According to r²SCAN+U, Ni₁₁V₆O₂₆ (#2) (remark: the magnetic order is undecided) has a largest atomic moment of 1.69 μB, a magnetisation of 0.05 T and a lead of parallel spins over the best other order of -11 meV per magnetic atom. According to r2SCAN, MnRh4 (I4/m) has a largest atomic moment of 3.74 μB, a magnetisation of 0.00 T, a size of the spin polarisation at Fermi level of 0.00 % and a lead of parallel spins over the best other order of -97 meV per magnetic atom. According to r2SCAN, Li₂FeSiS₄ (#31) has a largest atomic moment of 3.30 μB, a magnetisation of 0.00 T and a lead of parallel spins over the best other order of -2 meV per magnetic atom. At the r2SCAN level, VRh (#65) shows a largest atomic moment of 0.55 μB, a magnetisation of 0.00 T, a size of the spin polarisation at Fermi level of 0.00 % and a lead of parallel spins over the best other order of -4 meV per magnetic atom. At the r2SCAN level, GdRuPO (#129) shows a largest atomic moment of 6.85 μB, a magnetisation of 0.00 T, a size of the spin polarisation at Fermi level of 0.00 % and a lead of parallel spins over the best other order of -6 meV per magnetic atom. At the r2SCAN level, Ti₆Rh₇Al₁₆ (#225) (remark: the magnetic order is undecided) shows a largest atomic moment of 0.08 μB, a magnetisation of 0.02 T, a size of the spin polarisation at Fermi level of 8 % and a lead of parallel spins over the best other order of 0.0 meV per magnetic atom. At the r²SCAN+U level, SrCuF₄ (#140) shows a largest atomic moment of 0.79 μB, a magnetisation of 0.00 T and a lead of parallel spins over the best other order of -1 meV per magnetic atom. At the r2SCAN level, ordered Zr₀.₇₅Ti₀.₂₅N (#221) shows a largest atomic moment of 0.47 μB, a magnetisation of 0.00 T, a size of the spin polarisation at Fermi level of 0.00 % and a lead of parallel spins over the best other order of -23 meV per magnetic atom. At the r2SCAN level, HoMn₂Al₂C (#123) (remark: 4f moments left out) shows a largest atomic moment of 1.45 μB, a magnetisation of 0.00 T, a size of the spin polarisation at Fermi level of 0.00 % and a lead of parallel spins over the best other order of -12 meV per magnetic atom. At the r2SCAN level, LiGdSb₂ (#129) shows a largest atomic moment of 7.10 μB, a magnetisation of 0.00 T, a size of the spin polarisation at Fermi level of 0.00 % and a lead of parallel spins over the best other order of -7 meV per magnetic atom. At the r²SCAN+rVV10 level, Fe₅Sn (#164) shows a largest atomic moment of 2.85 μB, a magnetisation of 1.94 T, a size of the spin polarisation at Fermi level of 36 % and a lead of parallel spins over the best other order of 72 meV per magnetic atom. At the r2SCAN level, eta-carbide-type W₃Co₃N shows a largest atomic moment of 1.81 μB, a magnetisation of 0.76 T, a size of the spin polarisation at Fermi level of 9 % and a lead of parallel spins over the best other order of 67 meV per magnetic atom. At the PBEsol level, Ti₃Ni₁₃ (#123) (remark: the magnetic order is undecided) shows a largest atomic moment of 0.53 μB, a magnetisation of 0.12 T, a size of the spin polarisation at Fermi level of 66 % and a lead of parallel spins over the best other order of 0.0 meV per magnetic atom. According to r²SCAN+U, CaLaFeMoO₆ (#7) has a largest atomic moment of 3.94 μB, a magnetisation of 0.29 T and a lead of parallel spins over the best other order of -102 meV per magnetic atom. At the HSE06 level, CaLaCoNbO6 (Pc) shows a largest atomic moment of 2.63 μB, a magnetisation of 0.00 T and a lead of parallel spins over the best other order of -5 meV per magnetic atom. At the r2SCAN level, Fe₂CoAl (#71) shows a largest atomic moment of 2.70 μB, a magnetisation of 1.58 T, a size of the spin polarisation at Fermi level of 39 % and a lead of parallel spins over the best other order of 96 meV per magnetic atom. According to r2SCAN, Cd6RhO8 (Fm-3m) has a largest atomic moment of 0.53 μB, a magnetisation of 0.06 T and a lead of parallel spins over the best other order of 5 meV per magnetic atom. According to r2SCAN, Zr₉Cr₄Fe (#194) has a largest atomic moment of 3.11 μB, a magnetisation of 0.19 T, a size of the spin polarisation at Fermi level of 19 % and a lead of parallel spins over the best other order of -268 meV per magnetic atom. At the r²SCAN+U level, ScMoO₂ (#15) shows a largest atomic moment of 2.13 μB, a magnetisation of 0.00 T and a lead of parallel spins over the best other order of -567 meV per magnetic atom. According to r2SCAN, Ni₈Si (#139) has a largest atomic moment of 0.58 μB, a magnetisation of 0.49 T, a size of the spin polarisation at Fermi level of 46 % and a lead of parallel spins over the best other order of 25 meV per magnetic atom. At the r2SCAN level, cubic Laves phase ScFe₂ shows a largest atomic moment of 2.45 μB, a magnetisation of 0.89 T, a size of the spin polarisation at Fermi level of 29 % and a lead of parallel spins over the best other order of 148 meV per magnetic atom. As measured, ScFe2 (P63/mmc) has a saturation moment per atom of 0.7733 μB (powder, 4 K, magnetometry). According to r2SCAN, MnSn₃ (#2) (remark: the magnetic order is undecided) has a largest atomic moment of 3.76 μB, a magnetisation of 0.00 T, a size of the spin polarisation at Fermi level of 0.00 % and a lead of parallel spins over the best other order of -2 meV per magnetic atom. According to r2SCAN, Ra₄Ir₂O₉ (#164) (remark: the magnetic order is undecided) has a largest atomic moment of 0.80 μB, a magnetisation of 0.19 T and a lead of parallel spins over the best other order of 1 meV per magnetic atom. At the r2SCAN level, Mn₃CrSe₆ (#148) shows a largest atomic moment of 4.08 μB, a magnetisation of 0.83 T, a size of the spin polarisation at Fermi level of 100 % and a lead of parallel spins over the best other order of 54 meV per magnetic atom. According to r²SCAN+U, BaSr₂Y₂Cu₂PtO₁₀ (#8) has a largest atomic moment of 0.64 μB, a magnetisation of 0.00 T and a lead of parallel spins over the best other order of -3 meV per magnetic atom. At the r2SCAN level, GdCo₃ZnB (#191) shows a largest atomic moment of 7.24 μB, a magnetisation of 0.73 T and a lead of parallel spins over the best other order of -55 meV per magnetic atom. At the r2SCAN level, boron sillenite (Bi₁₂BO₂₀) shows a largest atomic moment of 0.15 μB, a magnetisation of 0.02 T, a size of the spin polarisation at Fermi level of 100 % and a lead of parallel spins over the best other order of 14 meV per magnetic atom. At the r2SCAN level, CuMg₃O₄ (#221) shows a largest atomic moment of 0.39 μB, a magnetisation of 0.00 T and a lead of parallel spins over the best other order of -8 meV per magnetic atom. According to r2SCAN, BaCoO₂ (#152) has a largest atomic moment of 2.22 μB, a magnetisation of 0.00 T and a lead of parallel spins over the best other order of -125 meV per magnetic atom. According to r²SCAN+U, HfVO₄ (#13) has a largest atomic moment of 0.78 μB, a magnetisation of 0.00 T and a lead of parallel spins over the best other order of -1 meV per magnetic atom. According to r²SCAN+U, K₂Mn₃(HPO₃)₄ (#166) has a largest atomic moment of 4.31 μB, a magnetisation of 0.00 T and a lead of parallel spins over the best other order of -15 meV per magnetic atom. At the r2SCAN level, double perovskite NaLa₂RuO₆ shows a largest atomic moment of 1.58 μB, a magnetisation of 0.00 T and a lead of parallel spins over the best other order of -9 meV per magnetic atom. As measured, it has an ordered moment of 1.87 μB (monoclinic double perovskite, for Ru, 4 K, neutron powder diffraction).